First-principles data

Formula	Symmetry	Case	Theory	Remark	Result	experimental value
Mo<sub>6</sub>Ta	R-3m	+2% biaxial (0001) strain at constant perpendicular cell length	DFT (PBEsol)	-	lowest Γ-point phonon frequency excluding acoustic modes (imaginary reported as negative) 150.0 cm-1	-
In<sub>4</sub>NSb<sub>3</sub>	P-43m	-	TASK	-	density of states N(E) averaged over approximately E<sub>F</sub> ± 0.4 eV 0.300 states/eV per atom	-
Mg<sub>2</sub>N<sub>6</sub>SrZr<sub>3</sub>	C2/m	-	PET-OMAD-S (machine-learned potential)	-	mean atomic volume 12 Å3/atom	-
CaGa<sub>2</sub>Li<sub>2</sub>Sc	P-3m1	+3% (0001) biaxial strain	r2SCAN meta-GGA	-	calculated band gap E<sub>g</sub> 0.0 eV	-
CuNbRuW	P2/m	-	HSE06 hybrid DFT	-	lowest Γ-point phonon frequency excluding acoustic modes (imaginary reported as negative) 71.20 cm-1	-
NiO<sub>6</sub>SrTe	P312	-	DFT-LDA	-	lowest Γ-point phonon frequency excluding acoustic modes (imaginary reported as negative) 131.6 cm-1	-
MgCN2	R-3m	+1% biaxial strain in the (11-20) plane	r2SCAN meta-GGA	-	unit-cell parameter c 14.27 Å; crystallographic density D<sub>x</sub> 2.439 g/cm3; mean nearest-neighbour distance 1.471 Å; minimum first-shell coordination distance d<sub>min</sub> of Mg 2.200 Å; maximum first-shell bond length around magnesium 2.220 Å; out-of-plane strain normal to (11-20) -0.652 %	unstrained MgCN2 (R-3m): a = 3.273, c = 14.128 Å (powder X-ray diffraction)
Ag<sub>2</sub>KSbSe<sub>4</sub>	I-42m	+1% biaxial (100) strain at constant perpendicular cell length	DFT-LDA	-	density of states N(E) averaged over approximately E<sub>F</sub> ± 0.2 eV 0.035 states/eV per atom	-
Ba<sub>2</sub>OTe	P4/nmm	-	r2SCAN meta-GGA	-	calculated band gap E<sub>g</sub> 2.2 eV	optical gap = 3.0 eV (approximate value)
F<sub>6</sub>NiSn	R-3	-	WC+U	-	magnetic moment 0.2 Bohr magnetons per atom	-
Li2PtH6	Fm-3m	-	DFT-LDA	without LO-TO splitting	highest optical phonon frequency at Γ 2144 cm-1	-
BeS<sub>2</sub>Zn	P-4m2	-	PET-OMat-S (machine-learned potential)	-	stiffness matrix element C44 58.70 GPa; ν (Hill average) 0.260; aggregate compressional wave velocity V<sub>P</sub> 6.486 km/s; aggregate shear-wave velocity V<sub>S</sub> 3.693 km/s; Debye temperature from elastic constants 473.5 K	-
CaMg<sub>2</sub>P<sub>2</sub>	P-3m1	[0001] axis strained by -3.6%, remaining dimensions unchanged	HSE06 hybrid DFT	-	calculated smallest direct gap 3.198 eV	-
BAl3Sb4	R3m	at 1.5 GPa	MACE-MPA-0 (machine-learned potential)	-	lowest Γ-point phonon frequency excluding acoustic modes (imaginary reported as negative) 41.99 cm-1	-
MgScAlO4	Imma	-	r2SCAN meta-GGA	-	heat of formation -3.4 eV/atom	-
CaGeSe<sub>2</sub>	R-3m	-	AFQMC	-	cohesive energy of the solid 3.914 eV/atom	-